We ran DFT-PBEsol on ScInN2 in R-3m (+0.75% biaxial strain in the (0001) plane) and found that its out-of-plane strain normal to (0001) is -0.428 %.
When CsCl-type LaHg in Pm-3m is calculated with DFT-PBEsol, the volume per atom is 28.4 Å3/atom. Measurements on LaHg (Pm-3m) find a volume of 28.25 Å³/atom (diffraction).
When TaBiTe4 in Pmn2_1 ((001) in-plane biaxial strain of -0.8%) is calculated with DFT-PBE, the calculated band gap Eg is 0.00 eV.
When CsVO2 in Cmce is calculated with PBE+U, the heat of formation is -2.17 eV per atom.
We ran DFT (LDA) on indium phosphate in Pnma (under uniaxial strain of +1.2% in the [010] direction) and found that its calculated minimum direct energy gap is 2.986 eV.
We ran DFT-PBEsol on NiPtCoFe in Pmmm ((010) in-plane biaxial strain of +1.2%) and found that its cell parameter a is 3.627 angstrom, its b lattice parameter is 3.556 angstrom, its cell parameter along the c axis is 3.729 angstrom, its ρ_calc is 12.73 g cm⁻³, its mean nearest-neighbour distance is 2.540 angstrom and its min. Co–1NN distance is 2.540 angstrom.
When SnMg2GeO6 in R3 is calculated with SevenNet-0 (machine-learned potential), the volume per atom is 10.9 Å3/atom.
When rock-salt barium sulfide in Fm-3m (under uniaxial strain of -1% in the [001] direction) is calculated with DFT-HSE06, the calculated minimum direct energy gap is 3.256 eV. Measurements on unstrained BaS (NaCl type, Fm-3m) find a smallest direct gap of 3.94 eV (single crystal, 2 K, direct gap at X point).
We ran DFT-r2SCAN on AlGa2In3P6 in Cm and found that its cell parameter a is 13.37 angstrom, its b lattice parameter is 4.016 angstrom, its cell parameter along the c axis is 11.36 angstrom, its ρ_calc is 4.199 g cm⁻³, its mean nearest-neighbour distance is 2.409 angstrom and its β (conventional cell) is 115.4 deg.
We ran DFT (LDA) on HfSSe in P3m1 (+1.5% biaxial strain in the (0001) plane, other dimensions held) and found that its lowest zone-center optical phonon frequency (negative if imaginary) is 109.4 cm⁻¹.
When rutile iron(II) fluoride in P4_2/mnm (lattice fixed to that of MnF2) is calculated with LDA+U, the largest on-site spin moment is 3.602 μ_B. In experiments on unstrained FeF2 (P42/mnm), the ordered moment is 4 μB (for Fe, 23 K).
We ran DFT-r2SCAN on YCrO3 in Pnma (remark: not the ground state) and found that its largest on-site spin moment is 2.414 μ_B. When YCrO3 (Pnma) is measured, the ordered moment is 3 μB (orthorhombic perovskite, for Cr, neutron diffraction).
When Zn3As2O8 in C2/c is calculated with DFT-PBE, the ρ_calc is 4.058 g cm⁻³, the mean nearest-neighbour distance is 1.774 angstrom, the cell parameter a is 8.648 angstrom, the b lattice parameter is 5.896 angstrom, the cell parameter along the c axis is 15.79 angstrom and the β (conventional cell) is 105.5 deg. In experiments on Zn3As2O8 (phase not stated), the density is 4.913 g/cm³ (288 K).
When low cristobalite (silica) ((001) in-plane biaxial strain of +0.75%) is calculated with HSE03, the calculated minimum direct energy gap is 7.058 eV. Experiment gives unstrained SiO2 (P42/mnm) an optical gap of 8.75 eV (single crystal, 290 K, optical absorption threshold).
We ran DFT-PBE on Al3GaPAs3 in R3m ((0001) in-plane biaxial strain of -1%) and found that its volume per atom is 22.5 Å3/atom.
We ran revPBE on tantalum pentoxide in Cmmm ((001) in-plane biaxial strain of +2.25%, no out-of-plane cell relaxation) and found that its lowest zone-center optical phonon frequency (negative if imaginary) is -109.9 cm⁻¹, its average high-frequency dielectric constant is 5.401 and its directionally averaged long-wavelength refractive index is 2.324. When unstrained Ta2O5 (phase not stated) is measured, the electronic permittivity is 4.84 (refractive index squared) and the refractive index is 2.28 (at 400 nm).
When Sn2GeSiN4 in Pmc21 is calculated with revTPSS, the CBM effective mass is 0.27 m_0.
When CuPt-ordered InGaP2 in R3m (at 1.5 GPa) is calculated with PET-OMat-S+D3(BJ) (machine-learned potential), the volume per atom is 22.4 Å3/atom.
When Cu5Ca in P6/mmm ((0001) in-plane biaxial strain of +1.5%, no out-of-plane cell relaxation) is calculated with DFT-r2SCAN, the DOS near EF (about ±0.2 eV) is 0.394 states/eV per atom and the mean in-plane stress σ∥ (positive = tensile) is 2.830 GPa.
When Nb5HfN6 in C2/m is calculated with DFT (LDA), the volume per atom is 10.5 Å3/atom.
When TaGe in F-43m is calculated with vdW-DF-cx, the DOS near EF (about ±0.2 eV) is 0.810 states/eV per atom, the average Fermi velocity is 3.873 10⁵ m/s, the C11 is 110.5 GPa, the C12 is 97.05 GPa and the C44 is -11.27 GPa.
We ran DFT-PBE on SnC7 in P-43m and found that its ρ_calc is 5.167 g cm⁻³, its mean nearest-neighbour distance is 1.718 angstrom, its cell parameter a is 4.024 angstrom and its avg. NN distance at the C site (4 neighbors) is 1.723 angstrom.
We ran DFT-PBE on a sheet of CrCl3 (on the lattice of CrBr3) and found that its ionization potential is 6.89 eV.
We ran DFT (LDA) on InAuNiSn in P3m1 and found that its volume per atom is 18.6 Å3/atom.
We ran DFT (LDA) on WMoS3Te in P3m1 and found that its calculated minimum direct energy gap is 1.252 eV.
When ZnO in P42/mnm is calculated with DFT-HSE06, the calculated minimum direct energy gap is 2.558 eV. Experiment gives ZnO (wurtzite, P63mc) a band gap of 3.2 eV.
When ordered Sn0.375Si0.625 in Cm is calculated with DFT-PBEsol, the ρ_calc is 4.132 g cm⁻³, the mean nearest-neighbour distance is 2.441 angstrom, the cell parameter a is 13.71 angstrom, the b lattice parameter is 4.128 angstrom, the cell parameter along the c axis is 7.153 angstrom and the β (conventional cell) is 99.57 deg.
When SnGe7C4 in Cm is calculated with DFT-PBE, the heat of formation is 0.63 eV per atom.
We ran DFT-PBE on AlZr4C3 in P6_3/mmc and found that its calculated band gap Eg is 0.00 eV.
When CdZn2Mg3Se6 in P31m is calculated with r2SCAN+D4, the volume per atom is 25.2 Å3/atom.
We ran DFT-PBEsol on TiVO4 in P-421m (-1% uniaxial strain along [001]) and found that its cell parameter a is 4.573 angstrom, its cell parameter along the c axis is 5.706 angstrom, its ρ_calc is 4.532 g cm⁻³, its mean nearest-neighbour distance is 1.891 angstrom, its min. V–1NN distance is 1.867 angstrom and its maximum distance from V to its first-shell neighbors is 1.938 angstrom.
We ran DFT-PBEsol on Al5InN3P3 in P3m1 and found that its DOS near EF (about ±0.4 eV) is 0.087 states/eV per atom.